Simulation summary

According to PBE, rhombohedral Ge₇Si₃ [R3m] (remark: doubtful: it includes the strain energy of another functional's geometry) has a formation energy of 0.04 eV/atom.

At the LDA level, rhombohedral PbTi₂MnO₆ [R3] (remark: doubtful) shows an electron effective mass of 2.46 m_e.

According to PET-OMAD-S (machine-learned potential), an isolated sheet of BiSbTe₃ (+3% in-plane biaxial strain) has a lowest optical phonon at the zone centre (negative if imaginary) of 40.81 cm⁻¹.

At the SevenNet-l3i5 (machine-learned potential) level, trigonal Ga₂InSbAs₂ [P3m1] shows a volume of 27.6 Å³/atom.

At the PBE level, PbHg5SeTe5 [P3m1] shows a density of 7.096 g/cm³, a mean distance to the nearest neighbour of 2.868 Å, a lattice constant a of 4.661 Å, a lattice constant c of 23.97 Å and a mean distance from the Hg site to its 4 nearest neighbours of 2.857 Å.

According to PBEsol, ilmenite KSbO₃ (remark: doubtful) has a hole mass (harmonic mean over directions) of 3.771 m_e.

According to Stillinger-Weber (force field), rhombohedral Zn₄CdS₅ [R3m] ([0001] axis strained uniaxially by +2%) has a volume of 20.9 Å³/atom.

According to PBE, a sheet of Bi3SbS3Te3 (remark: doubtful) has an electron affinity of 4.86 eV.

According to PBEsol, orthorhombic GeSi₃O₈ [Pmmm] (+0.8% biaxial strain parallel to (001)) has a lattice constant a of 2.756 Å, a lattice constant b of 6.052 Å, a lattice constant c of 6.019 Å, a density of 4.713 g/cm³, a mean distance to the nearest neighbour of 1.798 Å and a shortest distance from O to its first shell of neighbours of 1.776 Å.

At the PET-OMat-S (machine-learned potential) level, tetragonal AgCoLaSi₂ [I-4m2] shows a bulk modulus of 103 GPa.

At the PBEsol level, CuGaSn2O6 [R3] (remark: doubtful: it includes the strain energy of another functional's geometry) shows a formation energy of -1.45 eV/atom.

As measured, In (I4/mmm) has a band gap of 0 eV (a metal, no gap). According to PBEsol, cubic In [Im-3m] (relaxed from I4/mmm) has a calculated band gap of 0.00 eV.

According to HSE06, TiGeO4 [P-421m] (on the lattice of SnGeO4) has a calculated band gap of 2.87 eV.

According to PBE+D3(BJ), trigonal Al₃B₅N₈ [P3m1] has a volume of 9.7 Å³/atom.

According to revPBE, an isolated sheet of VSSe (remark: doubtful: so small a gap may close between the k-points) has a calculated band gap of 0.04 eV.

At the PBEsol level, monoclinic ScYSi₂O₇ [C2] (+1.2% biaxial strain parallel to (001)) shows a volume of 12.2 Å³/atom.

According to PBEsol, hexagonal CoRh [P-6m2] (+1% biaxial strain parallel to (0001)) has a lattice constant a of 2.646 Å, a lattice constant c of 4.117 Å, a density of 10.77 g/cm³, a mean distance to the nearest neighbour of 2.563 Å, a shortest distance from Co to its first shell of neighbours of 2.563 Å and a longest distance from Co to its first shell of neighbours of 2.646 Å.

Measurements on unstrained AlFeCo2 (L2_1, Fm-3m) find a saturation moment per atom of 1.32 μB (4 K). At the vdW-DF-cx level, L21 AlFeCo₂ (+1.5% strain along the [001] axis, no transverse cell relaxation) shows a magnetic moment of 1.24 μB/atom.

Experiment gives LaTe (Fm-3m) a volume of 33.32 Å³/atom (diffraction). According to PBEsol, rock-salt LaTe [Fm-3m] has a volume of 32.6 Å³/atom.

At the r2SCAN level, orthorhombic Cr₄FeMgO₈ [Imm2] (+1.5% strain along the [100] axis, no transverse cell relaxation) shows a largest spin moment on one atom of 3.574 μB.

According to PBE0, hexagonal B₂NSb [P-6m2] has a calculated band gap of 0.00 eV.

In experiments on unstrained BaZr0.5Sn0.5O3 (alloy, Pm-3m), the band gap is 4.2 eV (UV-vis diffuse reflectance at room temperature). According to RPBE, cubic SnZrBa₂O₆ [Fm-3m] (+1.5% strain along the [111] axis, no transverse cell relaxation) has a calculated band gap of 3.56 eV.

According to r2SCAN, orthorhombic VInRbO₄ [Imm2] has a largest spin moment on one atom of 0.880 μB.

According to LDA, Ta2W3Ge5Si5 [Cm] (remark: doubtful: it includes the strain energy of another functional's geometry) has a formation energy of -0.27 eV/atom.